Calculated properties

rhombohedral TiWCo9Cu [R3m, #160], +1.5% [1-100] uniaxial strain | PBEsol | lattice constant a: 5.071 Å | lattice constant c: 18.19 Å | density: 10.27 g/cm³ | mean distance to the nearest neighbour: 2.460 Å | shortest distance from W to its first shell of neighbours: 2.453 Å | longest distance from W to its first shell of neighbours: 2.554 Å
tetragonal Sr2Ca2Sb2Te [I4/mmm, #139] | BEEF-vdW | electron effective mass: 0.10 electron masses
Te3Se4 [C2/m], at 4.5 GPa | rev-vdW-DF2 (remark: doubtful: it relaxed to a cell whose proportions differ from the given one's by over 8%) | density of states within about 0.2 eV of the Fermi level: 0.444 states/eV per atom
Sn2SeTe [Pmn21] | HSE06 | theoretical smallest direct gap: 1.150 eV
tetragonal AgCu2I4 [P-42m, #111], P = 1 GPa | PBEsol | theoretical band gap: 0.00 eV
tetragonal MgInSnSb [P4mm, #99] | r2SCAN-L (remark: doubtful) | density of states within about 0.2 eV of the Fermi level: 0.383 states/eV per atom | mean Fermi velocity: 9.108 10⁵ m/s
AlB2-type HfB2 [P6/mmm], +2% uniaxial strain along [1-100] | MACE-MPA-0 (machine-learned potential) | volume: 10.1 Å³ per atom; vs lab value: unstrained HfB2 (P6/mmm): volume 9.90 Å³/atom (diffraction)
trigonal MgZn5S4Se2 [P3m1, #156], P = 2 GPa | PBEsol | electron effective mass: 0.16 electron masses